At the MACE-MPA-0 (machine-learned potential) level, AlB2-type hafnium diboride in P6/mmm, #191 ((0001) plane strained biaxially by +2.4%, remaining dimensions unchanged) (remark: without LO-TO splitting) shows a top zone-centre optical mode of 667 cm^-1.

At the GGA-PBE level, K2LiFeP2 in Ibam, #72 shows a formation energy of -0.46 eV/atom.

At the optB88-vdW level, TaSi in P63/mmc, #194 (4.5 GPa) shows a lowest zone-centre optic mode frequency (negative when imaginary) of 68.01 cm^-1.

At the DFT-LDA level, HfSi2O6 in C222, #21 shows a volume of 16.8 A^3/atom.

According to revPBE, In4GaAlN6 in Cm, #8 (-2% [001] uniaxial strain) has a strain energy E_s of 2.928 meV atom⁻¹ and a stress along the uniaxial loading direction (positive for tension) of -3.150 GPa.

According to GGA-PBE, GaAl2AsSb2 in P3m1, #156 (under biaxial strain of +1% in the (11-20) plane) has a unit-cell parameter a of 4.314 Å, a c lattice constant of 10.60 Å, a density of 4.330 g cm⁻³, an average distance from each atom to its closest neighbor of 2.597 Å, a shortest Ga–neighbor distance in the first coordination shell of 2.658 Å and a maximum first-shell Ga–neighbour separation r_max of 2.697 Å.

At the GGA-PBE level, In4Ga3AlN8 in Pm, #6 shows a shortest Al–neighbor distance in the first coordination shell of 1.896 Å and a maximum first-shell Al–neighbour separation r_max of 1.968 Å.

According to revPBE, gahnite (zinc aluminate) (remark: without LO-TO splitting) has a top zone-centre optical mode of 728 cm^-1. Measurements on ZnAl2O4 (Fd-3m) find a highest zone-centre phonon of 758 cm⁻¹ (single crystal, Raman).

According to r²SCAN, NbSTe in P-6m2 (remark: doubtful: it includes the strain energy of another functional's geometry) has a formation energy of -0.79 eV/atom.

At the AM05 level, MgZnO2 in R-3m, #166 shows a volume of 9.6 A^3/atom.

At the LAK level, Sr2WTeO8 in I-4, #82 shows an electron effective mass m* of 0.96 m_e.

At the HSE06@PBE level, MgZnCl4 in P2/m, #10 (at the lattice parameters of MgCdCl4) shows a theoretical direct gap E_g,dir of 5.261 eV.

At the GGA-PBEsol level, TiO2 in P42/nmc shows a lowest zone-centre optic mode frequency (negative when imaginary) of -102.0 cm^-1, a direction-averaged optical dielectric constant of 8.085, a n_avg (long-wavelength limit, mean over directions) of 2.844 and a birefringence (n_e − n_o) of -0.447. As measured, TiO2 (phase not stated) has a refractive index of 2.9 (at 488 nm, 298 K). As measured, TiO2 (rutile, P42/mnm) has an electronic permittivity of 7 (single crystal, direction not clearly stated) and a size of the birefringence of 0.287 (mean value).

At the HSE level, Sr2MgB2O6 in C2/m shows a theoretical direct gap E_g,dir of 6.322 eV. When it is measured, the optical gap is 7.21 eV (single crystal, UV cut-off edge in transmission).

At the GGA-PBE level, Ga2Al2GeO8 in Cm, #8 shows an electron effective mass m* of 0.32 m_e.

At the GGA-PBEsol level, aluminum tantalate in P-4m2, #115 shows a volume of 9.8 A^3/atom. In the lab, AlTaO4 (C2/m) shows a volume of 11.73 Å³/atom (diffraction).

According to GGA-PBEsol, a sheet of Bi2S3 (+2.4% biaxial strain in its plane) has a strain energy E_s of 8.727 meV atom⁻¹ and an average in-plane stress σ_2D (+ tensile, − compressive) of 2.084 N/m.

At the DFT-LDA level, ScGe2SbTe5 in P3m1 (+1% uniaxial strain along [11-20], other dimensions held) shows a theoretical direct gap E_g,dir of 0.413 eV.

At the GGA-PBEsol level, Ti3IrSi4 in Pm, #6 (-2% [001] uniaxial strain) shows a unit-cell parameter a of 4.917 Å, a b-axis lattice constant of 3.795 Å, a c lattice constant of 6.015 Å, a density of 6.632 g cm⁻³, an average distance from each atom to its closest neighbor of 2.481 Å and a shortest Si–neighbor distance in the first coordination shell of 2.433 Å.

According to GGA-PBEsol, Sr2OsH6 in Fm-3m, #225 has a static dielectric constant of 10.3.

According to GGA-PBEsol, tetragonal zirconium trialuminide (under biaxial strain of -1% in the (001) plane) has an average DOS within approximately ±0.2 eV of the Fermi level of 0.258 states/eV per atom, a strain energy E_s of 2.895 meV atom⁻¹ and an average of the two in-plane principal stresses (tension taken as positive) of -2.824 GPa.

According to GGA-PBEsol, CdSnPSb in R3m, #160 has a formation energy of -0.01 eV/atom.

At the mBJ level, InSb3SeTe5 in Pm, #6 (remark: doubtful: the gap is so narrow that the bands may be crossed or inverted) shows a theoretical direct gap E_g,dir of 0.487 eV.

According to PET-OMAD-S (machine-learned potential), MgCdZn2S4 in Pm, #6 (remark: without LO-TO splitting) has a top zone-centre optical mode of 370 cm^-1.